Computed values

compound	space group	case	theory	remark	result	observed
K₂Ti₄O₉	C2/m	-	r2SCAN meta-GGA	-	max. principal κL (300 K, BTE, r2SCAN) 4.17 W m-1 K-1	-
Ba3SiO	Pnma	-	r2SCAN meta-GGA	-	max. principal κL (300 K, BTE, r2SCAN) 1.44 W m-1 K-1	-
BaGe₃O₄	P6̄2c	-	r2SCAN meta-GGA	-	max. principal κL (300 K, BTE, r2SCAN) 12.98 W m-1 K-1	-
K₃BiAs₆Se₁₂	P3̄	-	r2SCAN+rVV10	-	max. principal κL (300 K, BTE, r2SCAN) 0.60 W m-1 K-1	-
chalcopyrite CuGaTe₂	-	temperature: 300	r2SCAN meta-GGA	-	max. principal κL (300 K, BTE, r2SCAN) 11.86 W m-1 K-1; κL (avg., isotopically pure, 300 K, r2SCAN-BTE) 12.08 W m-1 K-1; four-phonon contribution to the total scattering rate of heat-carrying phonons at 300 K (BTE, r2SCAN) 14.9 %; κ-weighted median phonon MFP (r2SCAN, BTE, 300 K) 176.6 nm; κph,a (300 K, r2SCAN BTE) 11.83 W m-1 K-1; component of the lattice thermal conductivity tensor along b at 300 K (DFT-r2SCAN, BTE) 11.83 W m-1 K-1	thermal conductivity = 8 W/(m K) (polycrystal, 295 K, laser flash with Dulong-Petit heat capacity)
RbGe3As3	Pnma	-	r2SCAN meta-GGA	-	max. principal κL (300 K, BTE, r2SCAN) 4.54 W m-1 K-1	-
ZrMoN2	P63/mmc	temperature: 300	r2SCAN meta-GGA	without scattering by electrons; metallic, and in good metals electrons carry most of the heat; the lattice part leaves out scattering by electrons, so may be too high	max. principal κL (300 K, BTE, r2SCAN) 30.12 W m-1 K-1; κL (avg., isotopically pure, 300 K, r2SCAN-BTE) 29.07 W m-1 K-1; κph,a (300 K, r2SCAN BTE) 30.12 W m-1 K-1; component of the lattice thermal conductivity tensor along b at 300 K (DFT-r2SCAN, BTE) 30.12 W m-1 K-1; c-axis lattice thermal conductivity at 300 K from the Boltzmann transport equation with r2SCAN 11.39 W m-1 K-1	-
MgHg₂ZnS₄	I4̄	-	r2SCAN+rVV10	-	max. principal κL (300 K, BTE, r2SCAN) 0.87 W m-1 K-1	-
Ag2InAlSe4	I-4	-	r2SCAN+rVV10	-	max. principal κL (300 K, BTE, r2SCAN) 0.53 W m-1 K-1	-
sulvanite-type Cu₃TaS₄	-	-	r2SCAN meta-GGA	-	max. principal κL (300 K, BTE, r2SCAN) 4.93 W m-1 K-1	-
Sr₃CaO₄	Imm2	-	r2SCAN meta-GGA	-	max. principal κL (300 K, BTE, r2SCAN) 18.36 W m-1 K-1	-
InGaAsP	R3m	-	r2SCAN+rVV10	-	max. principal κL (300 K, BTE, r2SCAN) 22.57 W m-1 K-1; relative increase in κph at T = 300 K with all elements monoisotopic (r²SCAN including dispersion forces) 0.82 %	-
Ga₂Te₂S	Cc	-	r2SCAN+rVV10	-	max. principal κL (300 K, BTE, r2SCAN) 5.94 W m-1 K-1	-
Ag₂MgGeTe₄	I4̄	temperature: 300	r2SCAN meta-GGA	-	max. principal κL (300 K, BTE, r2SCAN) 1.11 W m-1 K-1; κL (avg., isotopically pure, 300 K, r2SCAN-BTE) 1.06 W m-1 K-1; four-phonon contribution to the total scattering rate of heat-carrying phonons at 300 K (BTE, r2SCAN) 24.4 %; κ-weighted median phonon MFP (r2SCAN, BTE, 300 K) 55.4 nm; κph,a (300 K, r2SCAN BTE) 1.03 W m-1 K-1; component of the lattice thermal conductivity tensor along b at 300 K (DFT-r2SCAN, BTE) 1.03 W m-1 K-1	-
Hg2SnSiP4	I-4	-	r2SCAN meta-GGA	-	max. principal κL (300 K, BTE, r2SCAN) 2.12 W m-1 K-1	-
TiSnTe₄	Cmc2₁	-	r2SCAN+rVV10	-	max. principal κL (300 K, BTE, r2SCAN) 3.77 W m-1 K-1	-